monoclinic BiAsO2S in P21/c / r2SCAN+D4 / calculated smallest valence-to-conduction band separation at the same k-point: 2.09 eV
tetragonal Ga8Au2Ca in I4/mmm / DFT (PBEsol) / volumetric mass density: 7.85 g/cm^3 / E_compound − E_competing phases: 6 meV atom⁻¹ / D(EF): 0.28 per eV per atom
orthorhombic Nb3CuO8 in Ibam / DFT (r2SCAN) / G-modulus: 65 GPa / Young's modulus: 174 GPa
trigonal HgAs2O6 in P-31m, carriers: electrons, level: amset-hse06, length: 40, thickness: 5, oxide: 1.5, gates: 1, supply: 1, off: -10 / hybrid DFT (HSE06) / n-FET subthreshold swing: 66 mV per decade / NMOS DIBL: 33 mV/V / electron mobility μe in the channel direction: 107 cm²/Vs / polar optical phonon scattering rate of channel electrons: 65.0 per ps
MoO3 in P63/m / r2SCAN, harmonic / lowest optical phonon frequency ω_opt(Γ) in r2SCAN (< 0 if imaginary): 45 cm⁻¹ / largest vibrational wavenumber at the Brillouin-zone centre (r2SCAN, LO shift omitted): 1046 cm⁻¹ / r2SCAN frequency of the softest cell-doubling mode (imaginary shown as negative): 19 cm⁻¹ / most negative vibrational frequency with the r2SCAN meta-GGA (0 if all frequencies are real): 0 cm⁻¹ / phonon cutoff frequency from r2SCAN: 1054 cm⁻¹ / r2SCAN phonon frequency averaged over all modes: 410 cm⁻¹ [experiment: MoO3 (orthorhombic alpha, Pnma): highest zone-centre phonon = 994 cm⁻¹ (powder, micro-Raman)]
hexagonal RaGeO3 in P63/mmc / HSEsol / V/N: 14.3 A^3/atom
rhombohedral TaBi6O12 in R-3 / r2SCAN+rVV10 / magnetic moment per atom: 0.00 μB/atom
tetragonal MgAg2SiS4 in I-4 / HSE06+D3 / V/N: 20.9 A^3/atom